Computed values

formula	space group	system	lab value	method	remark	result
Cu2PF	R-3m	-	-	DFT-LDA	-	density of states within about 0.2 eV of the Fermi level 0.327 states/eV per atom; mean Fermi velocity 5.810 10⁵ m/s
PtNi₃SiGe₃	#6	under uniaxial strain of -2.4% in the [001] direction	-	DFT (PBE)	-	density of states within about 0.2 eV of the Fermi level 0.306 states/eV per atom; energy relative to the unstrained cell 3.459 meV/atom; uniaxial stress, positive in tension -3.148 GPa
ordered Sn₀.₅Ge₀.₅	#53	+1% biaxial strain parallel to (001), zero out-of-plane strain	-	WC	-	density of states within about 0.2 eV of the Fermi level 0.101 states/eV per atom; energy relative to the unstrained cell 2.048 meV/atom; mean in-plane stress, positive in tension 1.071 GPa
RhCu₂Al₆	#12	P = 5 GPa	-	DFT (PBEsol)	doubtful	density of states within about 0.2 eV of the Fermi level 0.285 states/eV per atom
Ta2CN	P3m1	-3% biaxial strain in the (0001) plane, other dimensions held	-	rev-vdW-DF2	-	density of states within about 0.2 eV of the Fermi level 0.533 states/eV per atom; mean Fermi velocity 3.861 10⁵ m/s
LiNi₃Cu₃Ga	#38	keeping the LiNi₃Cu₃Sn lattice	-	r2SCAN+rVV10	-	density of states within about 0.2 eV of the Fermi level 0.554 states/eV per atom
CuSe	#129	-	-	PBE+D3	-	density of states within about 0.2 eV of the Fermi level 0.698 states/eV per atom
Hf₃Ru₃BiAsP	#174	P = 5 GPa	-	RPBE	-	density of states within about 0.2 eV of the Fermi level 0.439 states/eV per atom
SrN2	I4/mmm	-	-	RPBE	-	density of states within about 0.2 eV of the Fermi level 0.572 states/eV per atom; mean Fermi velocity 4.640 10⁵ m/s
Si₂CGe	#160	+0.8% equibiaxial strain in (0001)	-	DFT (PBE)	-	density of states within about 0.2 eV of the Fermi level 0.204 states/eV per atom; mean in-plane stress, positive in tension 0.819 GPa
Cd₃B₂Ge₃C₂	#187	P = 3 GPa	-	DFT-LDA	-	density of states within about 0.2 eV of the Fermi level 0.319 states/eV per atom
ZrTaNb2N4	P-6m2	+3% uniaxial strain along [0001], other dimensions held	-	AM05	-	density of states within about 0.2 eV of the Fermi level 0.234 states/eV per atom
ZrTi₂N₃	#164	under uniaxial strain of +0.75% in the [0001] direction	-	DFT (PBE)	-	density of states within about 0.2 eV of the Fermi level 0.378 states/eV per atom; energy relative to the unstrained cell 0.608 meV/atom; uniaxial stress, positive in tension 2.517 GPa
Sr2NbSnO6	P4/mmm	-	-	DFT (PBE)	-	density of states within about 0.2 eV of the Fermi level 0.290 states/eV per atom
Ti2HfMoSi4	Pmm2	-	-	DFT-LDA	doubtful: it relaxed to a cell whose proportions differ from the given one's by over 8%	density of states within about 0.2 eV of the Fermi level 0.636 states/eV per atom
Co₄N	#215	-	Co4N (Pm-3m): ordered moment = 1.75 μB (film, for Co, 17 K, polarised neutron reflectivity at 0.5 T)	DFT (PBE)	-	density of states within about 0.2 eV of the Fermi level 1.082 states/eV per atom; spin polarisation near the Fermi level -32.66 %; largest spin moment on one atom 0.958 μB
WPtSe4	P3m1	-	-	rVV10	-	density of states within about 0.2 eV of the Fermi level 0.217 states/eV per atom
Dy₂IrNi	#225	under uniaxial strain of +1% in the [001] direction	-	DFT (r2SCAN)	doubtful: the cells may be in different spin or electronic states, so their differences needn't come from the stated change	density of states within about 0.2 eV of the Fermi level 2.501 states/eV per atom; mean Fermi velocity 1.224 10⁵ m/s; spin polarisation near the Fermi level -82.11 %
ordered InAs₀.₂Sb₀.₈	#123	-	-	PW91	doubtful	density of states within about 0.2 eV of the Fermi level 0.501 states/eV per atom
rhombohedral Bi	R-3m	+4.5% shear strain between [0001] and [11-20]	-	WC	doubtful: the average over energy may be far from the value at the Fermi level itself, and can even change the other way	density of states within about 0.2 eV of the Fermi level 0.093 states/eV per atom
WMoRu6	P-6m2	+3% biaxial strain in the (0001) plane	-	r2SCAN+SOC	-	density of states within about 0.2 eV of the Fermi level 1.010 states/eV per atom
La2BiTiO6	P4/mmm	at 8 GPa	-	DFT (PBE)	doubtful	density of states within about 0.2 eV of the Fermi level 0.543 states/eV per atom
eta2-AlCu	C2/m	-	-	DFT-LDA	-	density of states within about 0.2 eV of the Fermi level 0.198 states/eV per atom
Sn₂SiC	#187	-	-	MS2	-	density of states within about 0.2 eV of the Fermi level 0.594 states/eV per atom; mean Fermi velocity 5.439 10⁵ m/s
sudburyite (PdSb)	#194	-	-	DFT (PBEsol)	-	density of states within about 0.2 eV of the Fermi level 0.461 states/eV per atom; mean Fermi velocity 7.579 10⁵ m/s; Drude plasma energy (mean over directions) 6.777 eV; Drude plasma energy (in the basal plane) 6.845 eV; Drude plasma energy (along c) 6.639 eV; resistivity times mean free path, ρλ (mean over directions) 10.15 10⁻¹⁶ Ω m²
AgTe3	Im-3m	-1.5% uniaxial strain along [111]	-	revPBE+D3(BJ)	doubtful	density of states within about 0.2 eV of the Fermi level 0.412 states/eV per atom; mean Fermi velocity 8.120 10⁵ m/s
CuGaO₂	#99	-	-	optB88-vdW	-	density of states within about 0.2 eV of the Fermi level 0.344 states/eV per atom; mean Fermi velocity 5.296 10⁵ m/s
InGaPSb	#160	-	-	PBE+D3	-	density of states within about 0.2 eV of the Fermi level 0.149 states/eV per atom
TaOS	#65	-	-	DFT (r2SCAN)	-	density of states within about 0.2 eV of the Fermi level 0.424 states/eV per atom
SrAl2PbO6	P4/mmm	-	-	DFT (PBEsol)	-	density of states within about 0.2 eV of the Fermi level 0.585 states/eV per atom
VMoS₂Se₂	#187	-	-	PBE+D3(BJ)	-	density of states within about 0.2 eV of the Fermi level 0.246 states/eV per atom; spin polarisation near the Fermi level -6.27 %; largest spin moment on one atom 0.778 μB
AuCuSn₂	#58	-	-	TPSS	-	density of states within about 0.2 eV of the Fermi level 0.322 states/eV per atom